GeSiO4 in Cmmm, No. 65 by HSE06 → calculated minimum direct band gap 5.122 eV
CaAgAs in P63/mmc, No. 194 by PBE → average volume per atom 22.9 Å^3/atom; vs observed: CaAgAs (P-62m): volume = 21.32 Å³/atom (diffraction)
NaFeF3 (sodium iron trifluoride) in Cmcm, No. 63, magnetic moments reversed on every other (001) plane by PBE → net spin moment 0.00 μB/atom
GaAs (gallium(III) arsenide), +1% (110) biaxial strain by PBE (remark: doubtful: it includes the strain energy of another functional's geometry) → strain energy -4.015 meV per atom